Task: estimate the M05-2X result for C<sub>10</sub>H<sub>6</sub>Te<sub>2</sub> (P-1).
Answer: computed E<sub>g</sub> 5.11 eV

Task: estimate the GW (G0W0@PBE) result for ClIPb (Pnma).
Answer: computed E<sub>g</sub> 3.45 eV

Q: What does r2SCAN give for ordered In<sub>0.5</sub>Ga<sub>0.5</sub>P (P3m1)?
A: The computed E<sub>g</sub> is 1.06 eV.
Experiment gives In0.5Ga0.5P (alloy, F-43m) a band gap of 1.9 eV (295 K).

Q: What does r2SCAN give for BaZnSb2 (P4/nmm) (+1.6% biaxial strain in the (001) plane)?
A: The computed E<sub>g</sub> is 0.00 eV.